Calculated properties

- Zr$_7$Co$_3$ (space group P6$_3$mc, No. 186): r²SCAN magnetic moment 0.00 μB/atom
- Cu$_4$MnS$_4$ (space group I$\bar{4}$2m, No. 121): r²SCAN absolute value of the nuclear quadrupole coupling constant of sulfur 3.77 MHz, frequency of the uppermost S NQR line 1.92 MHz
- Fe3Ni3Rh2 (space group Pmmm): r²SCAN mean ε2 over 800–2500 nm (interband only, no Drude term) 34
- InAl$_2$B$_{28}$ (space group P1, No. 1): r²SCAN average volume per atom 8.0 Å3/atom
- Sc$_2$Ga$_9$Al (space group P4/mmm, No. 123): r²SCAN average volume per atom 17.1 Å3/atom
- TlMg2In2Cl7 (space group C2/m): HSE06 calculated E$_g$^dir 4.01 eV, calculated E$_{gap}$ with SO coupling 3.90 eV, calculated minimum vertical band gap in the presence of SOC 3.91 eV
- CaInSn (space group P63/mmc): r²SCAN volume-normalized absorption cross section of a small nanosphere in water (400–700 nm) 11 μm²/μm³, volume-normalized absorption cross section of a small nanosphere in water (700–1350 nm) 2.0 μm²/μm³
- Y2Ni3PtGa4 (space group P-4m2): r²SCAN ε″ (interband, 3 eV) 9.2, ε″ (interband, 5 eV) 7.4
- MnPd$_2$Pt (space group P4/mmm, No. 123): r²SCAN calculated energy gap 0.00 eV
- Sc5TiAg4 (space group P4/mmm): r²SCAN average Bader volume per Sc atom 12.7 Å3, average Bader volume per Ti atom 27.1 Å3, average Bader volume per Ag atom 27.8 Å3
- MgPtIn$_4$ (space group Cmcm, No. 63): r²SCAN N(E$_F$) including spin-orbit coupling 0.27 per eV per atom
- BaAg$_2$GeTe$_4$ (space group I222, No. 23): r2SCAN+rVV10 V$_{zz}$(Ge) 1.45 ×10²¹ V/m², η$_Q$(Ge) 0.52, absolute value of the nuclear quadrupole coupling constant of germanium 6.88 MHz, frequency of the uppermost Ge NQR line 1.12 MHz, V$_{zz}$(Te) 46.2 ×10²¹ V/m², η$_Q$(Te) 0.68
- Ca$_2$Pd$_9$Bi (space group P4/mmm, No. 123): r²SCAN ΔE$_f$ -0.43 eV atom⁻¹
- RbSnS$_4$ (space group P2$_1$/c, No. 14): r2SCAN+rVV10 shifted to the HSE06 gap refractive index at 20° from [001] at a wavelength of 589 nm 2.26, n(589 nm) at 42° from the a axis 2.42, refractive index for 589 nm light polarised parallel to the b-axis 2.52
- Sb4O5Br2 (space group P21/c): r2SCAN shifted to the HSE06 gap refractive index at 30° from [001] at a wavelength of 589 nm 2.25, n(589 nm) at 21° from the a axis 2.30, refractive index for 589 nm light polarised parallel to the b-axis 2.38
- Na$_3$ErCl$_6$ (space group P2$_1$/c, No. 14): r2SCAN+rVV10 shifted to the HSE06 gap static index of refraction (electronic only) 1.68, electronic dielectric constant 2.81, refractive index n (λ = 589 nm) 1.70, double refraction at long wavelengths 0.007, Δn at 589 nm 0.007, Abbe no. 44
- Eu$_3$SbO$_6$ (space group R$\bar{3}$, No. 148): r²SCAN D(E$_F$) 1.20 per eV per atom
- Co$_5$Pt (space group Amm2, No. 38): r²SCAN plasma frequency 5.83 eV, square root of the mean-square Fermi velocity 4.36 ×10⁵ m/s, bulk resistivity × electron mean free path 8.56 ×10⁻¹⁶ Ω m², smallest principal plasma frequency 5.51 eV, plasma frequency along the direction where it is highest 6.26 eV, ρλ along the most favorable axis 7.00 ×10⁻¹⁶ Ω m²
- rock-salt TiN (space group Fm-3m): r²SCAN B$_0$ 298 GPa; vs experiment: bulk modulus 282 GPa (powder, radial X-ray diffraction in a diamond-anvil cell at 54.7 degrees)
- Sr$_2$Pd$_2$Zn (space group Immm, No. 71): r²SCAN NN Pd–Zn separation 2.62 Å, NN Sr–Pd separation 3.20 Å
- C$_{12}$H$_{16}$O$_2$ (space group P$\bar{1}$, No. 2): r2SCAN+rVV10 electron DOS mass m$_{de}$ 3.7 m₀, effective density of states in the conduction band at 300 K 1.8e+20 cm^-3, energy separation between the two lowest conduction bands 0.04 eV, hole mass 14 m₀, density of states effective mass of holes 9.1 m₀, valence band effective density of states N$_v$ at 300 K 6.9e+20 cm^-3
- CaMg$_5$Se$_6$ (space group C2/m, No. 12): r²SCAN effective hole mass along a direction tilted 8° from the normal to the b–c plane 0.79 m₀, m$_h$* (8° from c) 1.0 m₀, hole effective mass along b 1.1 m₀
- LiInP$_2$Se$_6$ (space group C2, No. 5): r2SCAN+rVV10 shifted to the HSE06 gap calculated absorption onset energy minus bandgap 0.73 eV, photon energy hν at the 10 per micron onset of direct absorption 3.16 eV, α$_{dir}$(589 nm) 0.00 per μm, maximum theoretical PV efficiency for a 0.5-micrometer-thick absorber (direct absorption only) 7.8 %
- chromium diphosphide (space group C2/m, No. 12): r²SCAN single-crystal elastic constant C11 416 GPa, single-crystal elastic constant C12 63.7 GPa, single-crystal elastic constant C13 97.0 GPa, single-crystal elastic constant C22 322 GPa, single-crystal elastic constant C23 93.1 GPa, single-crystal elastic constant C33 375 GPa